| Compound | Symmetry | lab value | Functional | Volume [Å³ per atom] |
|---|---|---|---|---|
| Mn2BaP2 | I4/mmm, No. 139 | volume 21.29 Å³/atom (diffraction) | GGA-PBE | 18.5 |
| sodium orthothioborate (Na3BS3) | C2/c, No. 15 | volume 20.90 Å³/atom (diffraction) | PET-OMat-S (machine-learned potential) | 21.2 |
| ordered AlTa0.5Nb0.5O4 | P2, No. 3 | - | MACE-MPA-0 (machine-learned potential) | 10.4 |
| niobium pentoxide (Nb2O5) | Cmmm, No. 65 | Nb2O5 (C2/c): volume 11.91 Å³/atom (diffraction) | GGA-PBE | 14.1 |
| AlPtCo2 | Pmmm, No. 47 | - | GGA-PBEsol | 12.2 |
| ZnHgCdTe3 | Imm2, No. 44 | - | GGA-PBEsol | 32.1 |
| orthorhombic CaCl2 | Pnnm | volume 28.09 Å³/atom (diffraction) | GGA-PBEsol | 27.2 |
| GaB3P4 | P-43m, No. 215 | - | r²SCAN | 13.8 |
| diamond-cubic Ge | Fd-3m | volume 22.63 Å³/atom (diffraction) | SCAN | 22.8 |
| wurtzite aluminum nitride | - | volume 10.43 Å³/atom (diffraction) | GGA-PBE | 10.6 |
| Ga3Al4PAs6 | Cm | - | MACE-MPA-0 (machine-learned potential) | 23.1 |
| sodium lanthanum titanate (NaLaTi2O6) | Cmmm, No. 65 | - | GGA-PBE | 11.9 |